formula, symmetry, system, expt., method, volume [Å³/atom]
hcp Sn, P63/mmc, -, "Sn (I41/amd): volume 27.06 Å³/atom (298 K, diffraction)", PBE, 27.7
GaScYN3, P3m1, -1% uniaxial strain along [11-20], -, PET-MAD-S 1.6 (machine-learned potential), 11.7
Nb3TaAs2P2, Cm, -, -, PET-OMat-S (machine-learned potential), 17.0
chalcopyrite TlCuSe2, -, -, volume 24.81 Å³/atom (diffraction), PBE+U, 26.7
rock-salt BaO, Fm-3m, -, -, rSCAN, 21.5
GaTlPAs, Ima2, -, -, MACE-MPA-0 (machine-learned potential), 25.6
Pb2SnCa, P4/mmm, -, -, PET-OMAD-S (machine-learned potential), 27.8
cesium silver antimony chloride, P4/mmm, -, "Cs2AgSbCl6 (Fm-3m): volume 30.32 Å³/atom (213 K, diffraction)", PBEsol, 30.1